Calculated properties

At the HSE06 level, RbBaF3 [R3c] shows a calculated band gap of 7.57 eV.
At the PBE level, Mg7Gd [Im-3m] shows a calculated band gap of 0.00 eV.
At the r2SCAN level, Tb3ScS6 [C2/m] (remark: 4f levels left out) shows a calculated band gap of 1.08 eV.
According to HSE06, Hf5Sc2O13 [P1] has a calculated band gap of 5.55 eV.
At the HSE06 level, BiBaBS4 [P2_1/m] shows a calculated band gap of 2.29 eV. As measured, BiBaBS4 (C2/m) has a band gap of 2.34 eV (experimental value quoted from Geng et al.).
According to HSE06, SnCaBa [P6_3/mmc] has a calculated band gap of 0.00 eV.
According to HSE06, HBO2 [P21] has a calculated band gap of 8.43 eV.
At the r2SCAN level, Na2PO3 [P-31m] shows a calculated band gap of 5.40 eV.
At the HSE06 level, LaCsO2 [P-3m1] shows a calculated band gap of 2.73 eV.
According to r2SCAN0, cubic perovskite CaCsBr3 [Pm-3m] has a calculated band gap of 6.74 eV.
At the r2SCAN+rVV10 level, EuI2 [Pnma] shows a calculated band gap of 1.23 eV.
At the r2SCAN+rVV10 level, CdRbBr3 [P6_3/mmc] shows a calculated band gap of 3.40 eV.
According to HSE06, α-GaPO4 [P3_121] has a calculated band gap of 6.64 eV. Experimentally, GaPO4 (P3121) has a band gap of 7.1 eV.
At the r2SCAN0 level, Be4BO8P [R3] shows a calculated band gap of 8.62 eV.
According to HSE06, LuHfO3F [P21] has a calculated band gap of 6.19 eV.
At the GW (G₀W₀@HSE06) level, AuCsS [Cmcm] shows a calculated band gap of 3.66 eV.
At the HSE06 level, ThCaO3 [Pnma] shows a calculated band gap of 5.69 eV.
At the G0W0 with spin-orbit coupling level, TaLu2NaO6 [R3] shows a calculated band gap of 6.76 eV.
At the GW (G₀W₀@r2SCAN) level, MgCsCl3 [P6_3/mmc] shows a calculated band gap of 8.62 eV. Experiment gives MgCsCl3 (P63/mmc) a band gap of 8.5 eV.
According to r2SCAN, FeMn3Nb2 [Ama2] has a calculated band gap of 0.00 eV.
At the HSE06 level, PtTeCl [P2_1/c] shows a calculated band gap of 0.88 eV.
According to HSEsol, TiLi2K2S4 [Ibam] has a calculated band gap of 3.42 eV.
According to HSE06, Rb2LiLuB2O6 [P-3m1] has a calculated band gap of 5.78 eV.
At the r2SCAN+rVV10 level, RuLa2LiO6 [R-3] shows a calculated band gap of 1.25 eV.
According to r2SCAN, BiCdRb [P6_3/mmc] has a calculated band gap of 0.00 eV.
At the HSE06 level, Ga2BeS4 [I-4] shows a calculated band gap of 3.90 eV.
According to HSEsol, Cs2SbCl6 [I4_1/amd] has a calculated band gap of 0.86 eV.
At the HSE06 level, FeMnSe2 [P-4m2] shows a calculated band gap of 2.58 eV.
According to HSEsol, AuCs2Cl4 [Cmmm] has a calculated band gap of 1.43 eV.
At the HSE06 level, Zn2SiTe4 [I-42m] shows a calculated band gap of 1.95 eV.
According to PBE0, ZrCdF6 [Fm-3m] has a calculated band gap of 8.96 eV.
At the evGW0 level, Na3P [Fm-3m] shows a calculated band gap of 2.07 eV.